Calculated properties

SnZnPSb (space group I212121) by MACE-MPA-0+D3(BJ) (machine-learned potential) → formation energy from the elements -0.03 eV/atom
Ru2MoTi (space group P4/mmm) by PBEsol → formation energy from the elements -0.27 eV/atom
TiZrCaSrO6 (space group P-421m) by r²SCAN → formation energy from the elements -3.49 eV/atom
GeSb2Se4 (space group R-3m) by r²SCAN (remark: doubtful: it includes the strain energy of another functional's geometry) → formation energy from the elements 0.04 eV/atom
HfZrN2 (space group Pmmn) by RPBE (remark: doubtful: it includes the strain energy of another functional's geometry) → formation energy from the elements -1.56 eV/atom
TaCrN2 (space group Imm2) by WC (remark: doubtful: it includes the strain energy of another functional's geometry) → formation energy from the elements -1.22 eV/atom
V2Se8I (space group I422) by PET-MAD-S 1.6 (machine-learned potential) → formation energy from the elements -0.50 eV/atom
FeMnV2 (space group P4/mmm) by r²SCAN (remark: doubtful: it includes the strain energy of another functional's geometry) → formation energy from the elements -0.07 eV/atom
YTaO4 (space group P-4m2) by PBEsol → formation energy from the elements -3.17 eV/atom [measured: YTaO4 (M' monoclinic, P2/c): formation enthalpy = -2067 kJ/mol (powder, 298 K, oxide melt solution calorimetry with literature oxide enthalpies)]
TiW2HfO8 (space group Cmm2) by PBE → formation energy from the elements -2.49 eV/atom
ZnPbSeTe (space group R3m) by vdW-DF → formation energy from the elements -0.42 eV/atom
Zr5C2P3 (space group R-3m) by LDA → formation energy from the elements -1.22 eV/atom
Zr3Si3N8 (space group R-3m) by LDA (remark: doubtful: it includes the strain energy of another functional's geometry) → formation energy from the elements -1.37 eV/atom
Ti2HfO6 (space group C2) by r²SCAN (remark: doubtful: it includes the strain energy of another functional's geometry) → formation energy from the elements -3.30 eV/atom
AuRb3O2 (space group R-3c) by PBE → formation energy from the elements -0.98 eV/atom
Zr2SnHfO6S2 (space group Fmm2) by PBEsol → formation energy from the elements -2.52 eV/atom
In6P2As3Sb (space group Cm) by PBE (remark: doubtful: it includes the strain energy of another functional's geometry) → formation energy from the elements -0.19 eV/atom
AsTaS4 (space group Cmmm) by PBE → formation energy from the elements -0.43 eV/atom
TiMg2SiO6 (space group Cm) by PBE → formation energy from the elements -2.73 eV/atom
TiZrN2 (space group Pmmn) by r²SCAN (remark: doubtful: it includes the strain energy of another functional's geometry) → formation energy from the elements -1.84 eV/atom
Pb2ZrTiO6 (space group Imm2) by LAK → formation energy from the elements -2.76 eV/atom
Ti3ZrSi4 (space group Pmm2) by PBEsol → formation energy from the elements -0.60 eV/atom
Nb6C5N (space group C2/m) by optB88-vdW (remark: doubtful: it includes the strain energy of another functional's geometry) → formation energy from the elements -0.71 eV/atom
Ga3InSe4 (space group P3m1) by revTPSS (remark: doubtful: it includes the strain energy of another functional's geometry) → formation energy from the elements -0.53 eV/atom
LiInS2 (space group P3m1) by PBEsol → formation energy from the elements -0.86 eV/atom
Pd2Si (space group Pnnm) by PET-MAD-S 1.6 (machine-learned potential) → formation energy from the elements -0.46 eV/atom [measured: Pd2Si (P-62m): formation enthalpy = -240 kJ/mol (298 K)]
Fe3Mn (space group P-6m2) by r²SCAN → formation energy from the elements 0.59 eV/atom
In4P2AsN (space group R3m) by SevenNet-l3i5 (machine-learned potential) → formation energy from the elements -0.03 eV/atom
Co8SiN (space group P-42m) by PET-OMat-S (machine-learned potential) → formation energy from the elements 0.30 eV/atom
SnSiO4 (space group P-6m2) by r²SCAN → formation energy from the elements -2.15 eV/atom
Bi2GaLaO6 (space group R3) by MACE-MPA-0+D3(BJ) (machine-learned potential) → formation energy from the elements -2.09 eV/atom
Sn4AlInN2 (space group P-6m2) by vdW-DF2 (remark: doubtful: it includes the strain energy of another functional's geometry) → formation energy from the elements 0.51 eV/atom